compound & symmetry & system & theory & remark & result & lab value \\
\hline
monoclinic Zn₂GeSi₂O₈ & C2/m, #12 & - & DFT-r2SCAN & - & a 12.61 Å; b 2.944 Å; cell length c 9.471 Å; density 4.569 g/cm3; avg. NN distance rNN 1.713 Å; β (conventional cell) 126.7 ° & - \\
orthorhombic YSeF & Pnma, #62 & - & DFT-PBEsol & - & a 11.39 Å; b 4.052 Å; cell length c 5.559 Å & a = 9.912, b = 4.08, c = 6.314 Å (diffraction, on the paper's own axes) \\
trigonal Al₉Cu₂Ag₂Ni₂ & P3m1, #156 & - & DFT-r2SCAN & - & a 4.168 Å; cell length c 15.14 Å & - \\
tetragonal Ag₂CaSi₂ & I4/mmm, #139 & - & DFT-r2SCAN & - & a 4.252 Å; cell length c 10.54 Å & - \\
rhombohedral NiFe₈Y₃ & R-3m, #166 & - & DFT-PBEsol & - & a 4.990 Å; cell length c 24.17 Å & - \\
rhombohedral Ta₃SrO₆ & R3m, #160 & - & DFT-r2SCAN & - & a 12.13 Å; cell length c 2.827 Å & - \\
Ag7Cu & I4/mmm & - & DFT-r2SCAN & - & a 4.071 Å; cell length c 16.00 Å & - \\
tetragonal W₃Ta₂Ti & P4/mmm, #123 & Hf-for-Ta substitution, 1 in 8 & DFT-r2SCAN & - & a 3.227 Å; cell length c 9.586 Å; ⟨dNN⟩ (dopant site, 8-fold coordination) 2.827 Å; lattice volume change on a per-atom basis 0.684 % & - \\
B3 ZnO & - & Hf-for-Zn substitution, 1 in 16 & DFT-r2SCAN & - & a 4.612 Å; ⟨dNN⟩ (dopant site, 4-fold coordination) 1.969 Å; lattice volume change on a per-atom basis 3.960 % & - \\
rock-salt SnTe & - & Bi-for-Te substitution, 1 in 16 & DFT-PBEsol & - & a 6.277 Å; ⟨dNN⟩ (dopant site, 6-fold coordination) 3.107 Å; lattice volume change on a per-atom basis -0.723 % & - \\
LiCa2NSe & P4/mmm & Ge substituting for N, 1 in 8 & DFT-r2SCAN & - & a 4.901 Å; cell length c 4.060 Å; ⟨dNN⟩ (dopant site, 2-fold coordination) 2.327 Å; lattice volume change on a per-atom basis 5.818 % & - \\
orthorhombic Ba₄GeP & Fddd, #70 & Ga-for-Ge substitution, 1 in 4 & DFT-PBEsol & - & a 10.91 Å; b 10.92 Å; cell length c 15.44 Å; ⟨dNN⟩ (dopant site, 8-fold coordination) 3.394 Å; lattice volume change on a per-atom basis 0.360 % & - \\
β-GaAgO₂ & - & Ge-for-Ga substitution, 1 in 8 & DFT-r2SCAN & - & a 5.538 Å; b 7.188 Å; cell length c 5.512 Å; ⟨dNN⟩ (dopant site, 4-fold coordination) 1.765 Å; lattice volume change on a per-atom basis 0.644 % & - \\
hexagonal RbBrCl₂ & P6₃/mmc, #194 & - & DFT-r2SCAN & - & a 5.348 Å; cell length c 14.54 Å & - \\
tetragonal MnY₂Se₄ & I4₁/amd, #141 & I-for-Se substitution, 1 in 16 & DFT-r2SCAN & - & a 8.222 Å; cell length c 11.62 Å; ⟨dNN⟩ (dopant site, 4-fold coordination) 3.102 Å; lattice volume change on a per-atom basis 1.123 % & - \\
TiRhAs & Pnma & Mn substituting for Ti, 1 in 8 & DFT-r2SCAN & - & a 6.339 Å; b 3.830 Å; cell length c 7.399 Å; ⟨dNN⟩ (dopant site, 15-fold coordination) 2.969 Å; lattice volume change on a per-atom basis 0.216 % & - \\
tetragonal Cr₄Mo₅ & I4/mmm, #139 & - & DFT-r2SCAN & - & a 9.068 Å; cell length c 3.038 Å & - \\
rhombohedral GaTi₃C & R-3m, #166 & Ge-for-Ga substitution, 1 in 7 & DFT-r2SCAN & - & a 5.860 Å; cell length c 7.180 Å; ⟨dNN⟩ (dopant site, 12-fold coordination) 2.913 Å; lattice volume change on a per-atom basis -0.130 % & - \\
Mg9In2Sn & P4/mmm & Ag substituting for Mg (site 1 of 4), 1 in 36 & DFT-r2SCAN & doubtful: the k-mesh, or the interpolation on it, may be too coarse & a 4.454 Å; cell length c 13.35 Å & - \\
tetragonal MoSc₂Si₂ & P4/mbm, #127 & Nb-for-Sc substitution, 1 in 12 & DFT-r2SCAN & - & a 6.668 Å; cell length c 3.812 Å; ⟨dNN⟩ (dopant site, 6-fold coordination) 2.722 Å; lattice volume change on a per-atom basis -1.225 % & - \\
hexagonal Ag₇Au₂ & P-62m, #189 & Zn-for-Ag substitution (11-fold site), 1 in 21 & DFT-r2SCAN & - & a 7.973 Å; cell length c 2.841 Å; ⟨dNN⟩ (dopant site, 11-fold coordination) 2.791 Å; lattice volume change on a per-atom basis -0.750 % & - \\
tetragonal CuAu₆Pd & P4/mmm, #123 & - & DFT-r2SCAN & - & a 4.048 Å; cell length c 8.045 Å & - \\
BaPtAs2O8 & C2/m & Sb substituting for As, 1 in 6 & DFT-HSE06 & - & a 8.288 Å; b 5.464 Å; cell length c 7.911 Å; ⟨dNN⟩ (dopant site, 4-fold coordination) 1.873 Å; lattice volume change on a per-atom basis 1.685 % & - \\
hexagonal Ti₅Ge₃ & P6₃/mcm, #193 & Fe-for-Ti substitution (8-fold site), 1 in 20 & DFT-r2SCAN & - & a 7.523 Å; cell length c 5.184 Å; ⟨dNN⟩ (dopant site, 8-fold coordination) 2.621 Å; lattice volume change on a per-atom basis -0.915 % & - \\
Ti2Sn & P63/mmc & Si substituting for Sn, 1 in 12 & DFT-r2SCAN & - & a 4.707 Å; cell length c 5.596 Å; ⟨dNN⟩ (dopant site, 11-fold coordination) 2.830 Å; lattice volume change on a per-atom basis -1.383 % & - \\
monoclinic Al₄In₃As₇ & Cm, #8 & - & DFT-r2SCAN & - & a 7.173 Å; b 4.141 Å; cell length c 23.84 Å & - \\
tetragonal Cu₃Ni & I4/mmm, #139 & Co-for-Ni substitution, 1 in 8 & DFT-r2SCAN & - & a 3.575 Å; cell length c 7.000 Å; ⟨dNN⟩ (dopant site, 12-fold coordination) 2.522 Å; lattice volume change on a per-atom basis 0.484 % & - \\
Ag8Cu & R-3 & - & DFT-r2SCAN & - & a 4.973 Å; cell length c 21.05 Å; density 10.24 g/cm3; avg. NN distance rNN 2.833 Å; shortest interatomic distance 2.829 Å & - \\
rock-salt MgSe & Fm-3m & Bi substituting for Se, 1 in 27 & DFT-r2SCAN & - & a 5.500 Å; ⟨dNN⟩ (dopant site, 6-fold coordination) 2.882 Å; lattice volume change on a per-atom basis 1.499 % & - \\
tetragonal Al₂CuIr₂FeTi₂ & P-4m2, #115 & - & DFT-r2SCAN & - & a 4.238 Å; cell length c 6.021 Å & - \\
tetragonal Ni₂NdGeSb & P4/nmm, #129 & - & DFT-PBEsol & - & a 4.212 Å; cell length c 9.880 Å; density 8.640 g/cm3; avg. NN distance rNN 2.580 Å; mean interatomic distance between neodymium and its 17 nearest neighbouring atoms 3.250 Å & - \\
orthorhombic ordered PbSe₀.₅Te₀.₅ & Pmmn, #59 & - & DFT-r2SCAN & - & a 4.419 Å; b 7.714 Å; cell length c 7.651 Å & - \\